Q: What does DFT (r2SCAN) give for AgAl (#6)?
A: The density of electronic states g(E) within roughly 0.2 eV on either side of the Fermi level is 0.264 states/eV per atom.

Task: estimate the DFT-PBEsol result for a two-dimensional crystal of TiSnS4 (on the lattice of TiSnSe4).
Answer: ionization potential 6.5 eV

Q: What does DFT (LDA) give for half-Heusler hafnium nickel tin (#216) (-3% uniaxial strain along [111])?
A: The E_strained − E_unstrained is 11.18 meV atom⁻¹ and the axial stress under uniaxial loading (tensile positive) is -6.487 GPa.

Task: estimate the MACE-MPA-0+D3(BJ) (machine-learned potential) result for titanium orthosilicate (TiSiO4) (#186) (+1% biaxial strain in the (0001) plane).
Answer: E_strained − E_unstrained 1.913 meV atom⁻¹ and average in-plane stress (σxx + σyy)/2 (tensile > 0) 1.492 GPa

Task: estimate the DFT-PBEsol result for GaAlNP (#156) (-1.2% uniaxial strain along [11-20]) (remark: without LO-TO splitting).
Answer: highest optical phonon frequency at Γ 665 1/cm

Task: estimate the DFT-PBEsol result for Sn2GeSi3N8 (#6) (remark: doubtful).
Answer: hole effective mass mh* harmonically averaged over directions 1.796 m0

Task: estimate the hybrid DFT (HSE06) result for AlB3As4 (#215) (on the lattice of AlB3P4).
Answer: theoretical band-gap energy 1.3 eV

Q: What does EAM (force field) give for TiMo (#65) (remark: doubtful: it relaxed to a cell whose proportions differ from the given one's by over 8%; without LO-TO splitting)?
A: The highest optical phonon frequency at Γ is 294 1/cm.

Q: What does PET-OMAD-S (machine-learned potential) give for ordered Sc0.5Al0.5N (#141)?
A: The mean atomic volume is 10 Å^3/atom.

Task: estimate the MACE-MPA-0 (machine-learned potential) result for EuCdZnP2 (#156) (remark: without LO-TO splitting).
Answer: highest optical phonon frequency at Γ 267 1/cm

As measured, unstrained La (Fm-3m) has a volume of 37.03 Å³/atom (diffraction).
Q: What does DFT (r2SCAN) give for hcp lanthanum (#194) (+1.6% biaxial strain in the (0001) plane)?
A: The mean atomic volume is 39 Å^3/atom.

Task: estimate the DFT-PBE result for Li2PbSn (#123) (-1.5% uniaxial strain along [110]).
Answer: lowest zone-center optical phonon frequency (negative if imaginary) 19.50 1/cm